FeCo₄Pd (P6/mmm) by HSE06 hybrid DFT → density of states within about 0.2 eV of the Fermi energy 0.385 states/eV per atom, degree of spin polarisation around E_F -46.65 %, largest local spin magnetic moment μ_spin 3.302 μ_B
Al₃B₂Sb₃As₂ (R3m) by HSE06 hybrid DFT → theoretical electronic band gap 0.00 eV
C4Cl3CoO4Sn (R3) by MGGAC → theoretical electronic band gap 3.42 eV
CoPt₂Pd (P4/mmm), keeping the CoPt₂Ni lattice by DFT (PBEsol) → magnetic moment 0.66 μB per atom
delafossite CuNbN₂ by HSE06 hybrid DFT → V/N 12.3 A^3/atom
ScAgZnAl (F4̄3m), keeping the ScCuZnAl lattice by HSE12 → second-order elastic constant C44 91.00 GPa, Poisson's ratio ν_H in the Hill approximation 0.327, aggregate compressional wave velocity V_P 5.760 km/s, polycrystalline shear wave velocity 2.922 km/s, Debye temperature derived from elastic moduli 390.4 K
TiNbPd₄ (C2/m) by DFT (PBEsol) → theoretical electronic band gap 0.00 eV
LaSc₄Ga₅ (P4/mmm) by MS2 → density of states within about 0.2 eV of the Fermi energy 0.461 states/eV per atom
Ag₂HfS₂Se (C2/m), uniaxial strain ε = -2% along [010] by r2SCAN meta-GGA → V/N 22.6 A^3/atom
MgCoMn₂B (P4/mmm) by PBEsol+DMFT → theoretical electronic band gap 0.00 eV
B2 RhAl (Pm3̄m), -0.75% (001) biaxial strain by AM05 → density of states within about 0.2 eV of the Fermi energy 0.299 states/eV per atom, mean carrier speed at the Fermi energy 5.356 10⁵ m/s, elastic strain energy 1.756 meV per atom, average of the two in-plane principal stresses (tension taken as positive) -2.675 GPa
ZrRuIr₂ (P4/mmm) by optB88-vdW → lowest zone-centre optic mode frequency (negative when imaginary) 123.6 cm-1
h-BN by DFT-LDA → V/N 8.8 A^3/atom [experiment: volume = 9.04 Å³/atom (diffraction)]
RuCo4NiTi2 (R-3m) by r2SCAN meta-GGA (remark: doubtful) → magnetic moment 0.86 μB per atom
Fe₅Co₄Pt (P4/mmm), +3.6% axial strain along [001] at fixed cross-section by DFT (PBEsol) → magnetic moment 2.10 μB per atom
Sr2NiO2Cl2 (I4/mmm), spins alternating (101) planes by HSE06 hybrid DFT → magnetic moment 0.00 μB per atom
ordered In₀.₆Al₀.₄P (R3̄m) by MS1 → formation enthalpy -0.08 eV per atom
B₇As₃Sb₄ (R3), (0001) plane strained biaxially by -3.6%, remaining dimensions unchanged by GLLB-SC → effective mass of electrons 0.34 mₑ
Y₃Sc₂GaN₆ (Pmm2) by MVS → m_h* (harmonic average over directions) 0.394 mₑ
Hg₃Zn₄S₅Se₂ (R3m) by r2SCAN meta-GGA → formation enthalpy -0.58 eV per atom
tetragonal rutile SnO₂, (100) plane strained biaxially by +3%, remaining dimensions unchanged by r²SCAN+rVV10 → m_h* (harmonic average over directions) 1.534 mₑ, elastic strain energy 31.89 meV per atom, average of the two in-plane principal stresses (tension taken as positive) 13.26 GPa
HfNiAl (P6̄2m), uniaxial strain ε = -2.4% along [11̄00] by CHGNet 0.3.0 (machine-learned potential) → elastic strain energy 1.040 meV per atom, uniaxial stress (tension positive) -0.874 GPa
Bi₂YS₄I (C2/m) by r2SCAN meta-GGA (remark: doubtful: it relaxed to a cell whose proportions differ from the given one's by over 8%) → V/N 27.8 A^3/atom
Nb₈CuNi₃Ag₁₂ (R3̄m) by PET-OMat-S (machine-learned potential) → formation enthalpy 0.44 eV per atom
CuPd4Se (C2/m) by WC → density of states within about 0.2 eV of the Fermi energy 0.626 states/eV per atom
MoPt₂Se₆ (C2/m) by HLE17 → magnetic moment 0.23 μB per atom
YTeF (P6₃/mmc), uniaxial strain ε = +1.2% along [112̄0] by r2SCAN meta-GGA → V/N 24.7 A^3/atom
BaLaTi₂N₅ (P4/mmm), uniaxial strain ε = +0.5% along [001] by DFT (PBEsol) → density of states within about 0.2 eV of the Fermi energy 0.604 states/eV per atom, elastic strain energy 0.100 meV per atom, uniaxial stress (tension positive) 0.904 GPa
KLiCdS₂ (C2/m) by DFT (PBEsol) → static ε_r 9.4
CsCl-type SrTe (Pm-3m), at 1 GPa by r2SCAN meta-GGA → absorption edge at α = 10 μm⁻¹ 2.238 eV, R(589 nm) 28.58 %, index of refraction at 589 nm 3.265, Im(ñ) at 589 nm 0.308, index of refraction at 193 nm 1.722, Im(ñ) at 193 nm 1.902 [experiment: SrTe (Fm-3m) at ambient pressure: refractive index = 2.408 (at 589 nm)]
ordered TiIn₀.₈Ga₀.₂ (P4/mmm), uniaxial strain ε = -1.5% along [110] by PET-OMat-S (machine-learned potential) → elastic strain energy 1.150 meV per atom, uniaxial stress (tension positive) -1.213 GPa
NbMoPtAl5 (Pmm2) by r²SCAN+SOC → V/N 15.3 A^3/atom